Co2NiSn2 (No. 160) by HSE06 -> theoretical band gap 0.00 eV
SnGeSi4 (No. 156) by r2SCAN -> formation energy 0.11 eV/atom
TaRu3Al2 (Cmmm) by PBEsol (remark: without LO-TO splitting) -> highest zone-center phonon frequency 348 cm-1
Ag3In2GaO6 (No. 12) by LDA -> theoretical band gap 0.45 eV
Ba2HfZrSi2O10 (No. 2) by N12-SX -> theoretical band gap 6.13 eV
BaFeO3 (No. 221), under biaxial strain of -1.5% in the (001) plane by PBEsol+SOC -> net magnetic moment 0.69 μB/atom; vs lab value: unstrained BaFeO3 (cubic perovskite, Pm-3m): saturation moment per atom = 0.7 μB (powder, in a saturating field, magnetisation)
MoSiGe (No. 153) by HSE06 -> theoretical smallest direct gap 0.962 eV
Pb2O3 (P21/c) by HISS -> theoretical band gap 2.39 eV
AlB2N2P (I-4m2), +1.5% uniaxial strain along [110] by PBEsol (remark: doubtful) -> lattice thermal conductivity along the c axis at 300 K 40.88 W/(m K)
La2Rh3Ni (R-3m) by HISS+SOC -> volume 17.8 Å³/atom
MgAg2Al2 (No. 12), under biaxial strain of +3.6% in the (001) plane by HSE06 -> density of states within about 0.2 eV of the Fermi level 0.197 states/eV per atom, mean in-plane stress, positive in tension 4.219 GPa
B3N2P (I-4m2), +1.5% biaxial strain in the (110) plane, other dimensions held by GAM -> energy relative to the unstrained cell 6.571 meV/atom, mean in-plane stress, positive in tension 9.495 GPa
MoRu2Si (No. 123) by HSE06 (remark: doubtful: it includes the strain energy of another functional's geometry) -> formation energy -0.48 eV/atom
Ca2ZnCd3Ga2Al2 (No. 5), +1.5% shear deformation between [001] and [010] by r2SCAN -> density of states within about 0.2 eV of the Fermi level 0.317 states/eV per atom, energy relative to the unstrained cell 0.417 meV/atom, shear stress 0.453 GPa
Mg5ZnTe6 (No. 162), -2% uniaxial strain parallel to [0001] by HSE06 -> volume 25.5 Å³/atom
BaCu3O4 (No. 65), [001] axis strained by +4.5%, remaining dimensions unchanged by r2SCAN -> theoretical band gap 0.47 eV
ScNi2Si2 (No. 139) by SevenNet-0 (machine-learned potential) -> lowest optical phonon at the zone centre (negative if imaginary) 127.1 cm⁻¹
Ga2Se5 (No. 87) by PBEsol -> formation energy -0.39 eV/atom
YCuSnSe2S (No. 9), under biaxial strain of +2.4% in the (100) plane by r2SCAN -> volume 24.9 Å³/atom
Au2AsPS8 (No. 5) by r2SCAN -> density 4.375 g/cm³, mean distance to the nearest neighbour 2.169 Å, lattice constant a 8.974 Å, lattice constant b 7.344 Å, lattice constant c 8.831 Å, β of the conventional cell 99.39 °
In7NP6 (No. 119) by r2SCAN -> lowest optical phonon at the zone centre (negative if imaginary) 42.53 cm⁻¹
Ge2Si (No. 141) by PET-MAD-S 1.6 (machine-learned potential) -> volume 21.8 Å³/atom
Zr2TiS3H3Br3 (No. 8) by HSE06+D3(BJ) -> theoretical band gap 2.22 eV
VMoSe2Te2 (No. 187) by rVV10 -> volume 23.8 Å³/atom